Simulation summary

At the PBEsol level, the (021) surface of alpha-PbO2-type GeO2 in Pbcn shows an ionisation energy of 8.12 eV.
According to r2SCAN+rVV10, BiSb₃S₆(001) in P2₁/m has an ionisation energy of 6.09 eV.
According to r2SCAN+rVV10, the (0001) surface of GaSnS3 in P-31m has an ionisation energy of 5.72 eV.
According to r2SCAN, the (013) facet of La₂SnO₅ (lanthanum tin oxide) in Pnma has an ionisation energy of 5.39 eV.
At the r2SCAN level, the (110) surface of MgZnSe2 in I-42d shows an ionisation energy of 6.25 eV.
According to r2SCAN+U, Na₂Mn(SO₄)₂(001) in C2/c has an ionisation energy of 6.18 eV.
At the r2SCAN level, the (111) facet of zincospiroffite (Zn₂Te₃O₈) shows an ionisation energy of 6.53 eV.
According to r2SCAN, the (001) facet of KV₃O₇ (potassium vanadium oxide) in C2/m has an ionisation energy of 4.07 eV.
At the r2SCAN+D4 level, the (100) facet of germanium monotelluride (GeTe) in Pnma shows an ionisation energy of 4.46 eV.
Experimentally, the (100) surface of GeSe (Pnma) has an ionisation energy of 5.12 eV (orthorhombic layered, (100) face, UPS). According to r2SCAN+D4, orthorhombic germanium monoselenide(100) has an ionisation energy of 5.01 eV.
At the r2SCAN+rVV10 level, the (010) surface of Ba2ZnSb2 in Ibam shows an ionisation energy of 2.98 eV.
At the r2SCAN level, M-gadolinium tantalate(010) shows an ionisation energy of 7.66 eV.
At the r2SCAN level, Ba₂Zr₂Si₃O₁₂(110) in P2₁3 shows an ionisation energy of 6.66 eV.
According to r2SCAN+rVV10, NaIn₃As₂Se₂(001) in P4̄m2 has an ionisation energy of 3.33 eV.
At the r2SCAN level, m-lithium metazirconate(101̄) shows an ionisation energy of 5.35 eV.
According to r2SCAN+rVV10, Ag₂CuSbS₄(101) in I4̄2m has an ionisation energy of 5.52 eV.